Compound & Symmetry & System & Theory & Remark & Result & measured \\
\hline
FrKCl2 & R-3m & - & hybrid DFT (HSE06) & - & mean atomic volume 38.6 Å^3/atom & - \\
Ir4P4TeS3 & R3 & - & DFT (PBEsol) & - & mean atomic volume 15.8 Å^3/atom & - \\
CuLa3SiSe7 & P6_3 & - & PET-MAD-S 1.6 (machine-learned potential) & - & E_form -1.70 eV/atom & - \\
NaBe4As3 & R-3m & - & mBEEF & - & E_form -0.29 eV/atom & - \\
Ga4AlP5 & I-4m2 & - & DFT (PBEsol) & - & second-order elastic constant C13 61.49 GPa; second-order elastic constant C33 132.7 GPa; second-order elastic constant C44 65.19 GPa; ν (Hill average) 0.249; empirically estimated Vickers hardness 7.763 GPa; longitudinal sound velocity vl (polycrystalline) 6.373 km/s & - \\
SnZnO3 & C2/m & - & rVV10 & - & E_form -1.62 eV/atom & - \\
Zn2Hg3CdSe6 & P1 & - & mBJ & - & calculated energy band gap 1.02 eV & - \\
Cd5PbSe4Te2 & P3m1 & - & r2SCAN-L & - & calculated Eg (direct) 0.727 eV & - \\
A15 PtV3 & Pm-3n & +1.5% uniaxial strain along [110], other dimensions held & DFT (PBEsol) & - & DOS within ~0.2 eV of EF 1.444 states/eV per atom; energy relative to the unstrained structure 3.533 meV/atom; uniaxial tensile stress (negative in compression) 5.378 GPa & - \\
rock-salt VC & Fm-3m & - & PET-OMAD-S (machine-learned potential) & - & ν (Hill average) 0.241; longitudinal sound velocity vl (polycrystalline) 9.316 km/s; transverse sound velocity vt of the polycrystalline aggregate 5.441 km/s; elastic-constant Debye temperature TD 872.9 K & Poisson's ratio 0.22 (cubic) \\
CaSrO2 & P4/mmm & on the lattice of CaCdO2 & DFT-LDA & - & calculated Eg (direct) 2.581 eV & - \\
CoPtO2 & R-3m & +1.5% shear strain between [0001] and [11-20] & hybrid DFT (HSE06) & - & calculated energy band gap 0.00 eV & unstrained CoPtO2 (delafossite 3R, R-3m): band gap 0 eV (metallic, no gap) \\
Cr2SrC2 & I4/mmm & +0.5% biaxial strain in the (001) plane & DFT (r2SCAN) & - & mean atomic volume 14.6 Å^3/atom & - \\
K2GeH6 & Fm-3m & on the lattice of K2SiH6 & DFT (r2SCAN) & - & lowest optical phonon frequency at Γ (imaginary shown as negative) 134.8 1/cm & - \\
YGe2TaO8 & I-4m2 & - & SCAN & - & E_form -2.60 eV/atom & - \\
Ag2BeBr4 & I-42m & - & DFT (r2SCAN) & - & mean atomic volume 29.5 Å^3/atom & - \\
AlIrY & P-62m & - & hybrid DFT (HSE06) & - & calculated energy band gap 0.00 eV & - \\
MnPdLaGe2 & I-4m2 & at 5 GPa & hybrid DFT (HSE06) & - & mean atomic volume 18.8 Å^3/atom & - \\
AgCsH2I4 & I422 & - & MS0 & - & me* 0.30 m₀ & - \\
SnPtS2Te2 & P2/m & -1.2% uniaxial strain along [100] & r2SCAN+rVV10+SOC & - & mean atomic volume 25.7 Å^3/atom & - \\
Hf2N & I41/amd & - & r2SCAN+SOC & - & mean atomic volume 15.5 Å^3/atom & - \\
CdLi2GeS3Se & Cm & - & AM05 & doubtful: it includes the strain energy of another functional's geometry & E_form -0.78 eV/atom & - \\
TiRhAg2 & I4/mmm & at 4.5 GPa & PBEsol+SOC & - & DOS within ~0.2 eV of EF 0.412 states/eV per atom; average Fermi velocity 4.073 10⁵ m/s & - \\
Cu4Sn & I4/m & - & DFT-LDA & - & DOS within ~0.2 eV of EF 0.260 states/eV per atom & - \\